First-principles data

When As2PbS2Te2 (R-3m, No. 166) is calculated with r2SCAN+rVV10, the calculated smallest valence-to-conduction band gap at the same k-point is 0.649 eV. When CdMgS4Zn2 (P3m1, No. 156) (-1.5% axial strain in the [0001] direction) is calculated with GLLB-SC, the calculated smallest valence-to-conduction band gap at the same k-point is 3.204 eV. When In2O3 (Pnma) is calculated with r2SCAN+D3(BJ), the calculated smallest valence-to-conduction band gap at the same k-point is 0.528 eV. As measured, In2O3 (cubic, Ia-3) has a band gap of 2.8 eV. We ran LDA on ordered Hf0.5Ti0.5O2 (I-4m2, No. 119) ((110) plane strained biaxially by +0.5%) and found that its calculated smallest valence-to-conduction band gap at the same k-point is 2.519 eV. When ordered Ga0.75Al0.25N (C2/m, No. 12) is calculated with r2SCAN, the calculated smallest valence-to-conduction band gap at the same k-point is 2.252 eV. When Ga0.75Al0.25N (alloy, P63mc) is measured, the band gap is 3.95 eV (film, 106 nm, 300 K, spectroscopic ellipsometry). When ordered Sc0.875In0.125N (P2/m, No. 10) is calculated with LDA, the calculated smallest valence-to-conduction band gap at the same k-point is 0.313 eV. We ran HSE06@PBE on AlGa2N3 (Cmc21, No. 36) (+3.6% axial strain along [010] at fixed cross-section) and found that its calculated smallest valence-to-conduction band gap at the same k-point is 3.652 eV. Measurements on AlGa2N3 (alloy, P63mc) find a band gap of 4.09 eV (film, photoluminescence peak). When polar orthorhombic O2Zr (+3% axial strain in the [010] direction) is calculated with HSE06@PBE, the calculated smallest valence-to-conduction band gap at the same k-point is 5.944 eV. Experimentally, unstrained O2Zr (monoclinic, P21/c) has a smallest direct gap of 5.3 eV (electron energy loss spectroscopy). We ran HSE06@PBE on Ba2Nb2O12SrZr2 (R-3m, No. 166) and found that its calculated smallest valence-to-conduction band gap at the same k-point is 4.060 eV. We ran optB88-vdW on RbLiTa2O6 (R32) and found that its calculated smallest valence-to-conduction band gap at the same k-point is 2.286 eV. We ran PW91 on a nanosheet of SSeSnZn (uniaxial ΔL/L0 = -2% along the in-plane direction orthogonal to a shortest lattice vector) and found that its calculated smallest valence-to-conduction band gap at the same k-point is 0.622 eV. We ran r2SCAN0 on CuAu-I ordered Ga0.5In0.5As ((001)-plane biaxial strain: +1%, cell clamped out of plane) and found that its calculated smallest valence-to-conduction band gap at the same k-point is 1.459 eV. In experiments on unstrained Ga0.5In0.5As (alloy, F-43m), the band gap is 0.81 eV. When MgNaSb (P4/nmm, No. 129) ((001)-plane biaxial strain: -3.6%, cell clamped out of plane) is calculated with PBE0@PBE, the calculated smallest valence-to-conduction band gap at the same k-point is 2.377 eV. When a nanosheet of MoS3Se3W2 (uniaxial ΔL/L0 = +3.6% along the in-plane direction orthogonal to a shortest lattice vector) is calculated with HSE06@PBE, the calculated smallest valence-to-conduction band gap at the same k-point is 1.958 eV. When cotunnite (Cl2Pb) (+1.6% axial strain along [100] at fixed cross-section) is calculated with PBE, the calculated smallest valence-to-conduction band gap at the same k-point is 4.003 eV. Experiment gives unstrained Cl2Pb (orthorhombic, Pnma) a band gap of 4.86 eV (5 K, from n=1 and n=2 excitons, assumed hydrogenic, exciton series). We ran HSE06@PBE on β-CK2O3 and found that its calculated smallest valence-to-conduction band gap at the same k-point is 5.849 eV.